Calculated properties

At the DFT (PBE) level, Fe14CoNi [Cmmm] (-1.5% biaxial strain in the (001) plane, other dimensions held) shows a net magnetic moment μ of 2.24 μB per atom. At the rev-vdW-DF2 level, PtPdTeSe3 [#7] (+2% biaxial strain in the (001) plane) shows a density of states within about 0.4 eV of the Fermi energy of 0.258 states/eV per atom, a strain energy Es of 5.802 meV/atom and an average in-plane stress (σxx + σyy)/2 (tensile > 0) of 2.012 GPa. According to optB88-vdW, Sb8Te3Se9 [#6] (-0.5% uniaxial strain along [010]) has a calculated Eg of 0.54 eV. At the DFT (PBE) level, Ba2In2O5 [#25] shows a calculated direct band gap of 1.139 eV. Experimentally, Ba2In2O5 (Ima2) has an optical gap of 2.94 eV (at an unstated temperature, by diffuse reflectance spectroscopy, on a polycrystal). At the DFT (PBEsol) level, HgTiO3 [#74] shows a heat of formation of -1.95 eV per atom. At the non-SCC DFTB (tight binding) level, β-Si3N4 (-2.4% biaxial strain in the (0001) plane) shows a cell volume per atom of 10.1 Å^3/atom. As measured, unstrained Si3N4 (P63/m) has a volume of 10.39 Å³/atom (150 K, diffraction). According to PW91, TiSiC2 [#186] has a me* of 0.38 m₀. According to DFT (PBEsol), Nb [Im-3m] has a bulk modulus B0 of 188 GPa. In the lab, Nb (Im-3m) shows a bulk modulus of 170 GPa (bcc). At the B3LYP level, β-CuCl (+3% biaxial strain in the (0001) plane) shows a calculated direct band gap of 2.069 eV. Experiment gives unstrained CuCl (F-43m) a band gap of 3.39 eV (low temperature, exciton energy plus binding energy, exciton spectroscopy). At the PBE+D3(BJ) level, AlB2N3 [#194] (at 6 GPa) shows a me* of 0.47 m₀. At the DFT (PBE) level, Ga2PAs [P3m1] shows a cell volume per atom of 22.2 Å^3/atom. At the MACE-MPA-0 (machine-learned potential) level, Ba2PbHf3O9 [#123] shows a stiffness matrix element C44 of 83.31 GPa, a Poisson's ratio (Voigt–Reuss–Hill average) of 0.265, an isotropic aggregate VP of 5.745 km s⁻¹, a polycrystalline transverse sound velocity of 3.248 km s⁻¹ and a Debye temperature from elastic constants of 439.0 K. According to DFT (PBE), wurtzite CdTe [#186] (remark: doubtful) has an average high-frequency dielectric constant of 9.144 and a mean long-wavelength refractive index of 3.024. In the lab, CdTe (F-43m) shows an electronic permittivity of 7.3 and a refractive index of 2.74 (single crystal, average index). According to SevenNet-l3i5 (machine-learned potential), a nanosheet of Bi2Se3 has an in-plane ⟨Y2D⟩ of 21.76 N/m. At the PBE+D3(BJ) level, LiCH3S3 [#33] shows a cell volume per atom of 17.7 Å^3/atom. According to PBE+D3(BJ), ZrGeTe [#129] has a lattice constant a of 3.849 Å, a c of 8.493 Å, a density of 7.694 g/cm^3, an avg. NN distance rNN of 2.841 Å, a shortest Te nearest-neighbour distance of 2.941 Å and a longest Te bond length in the first coordination shell of 3.394 Å. Measurements on it find a = 3.866, c = 8.599 Å (tetragonal ZrSiS-type, single crystal, X-ray diffraction) and a density of 7.51 g/cm³ (tetragonal, directly measured, not X-ray).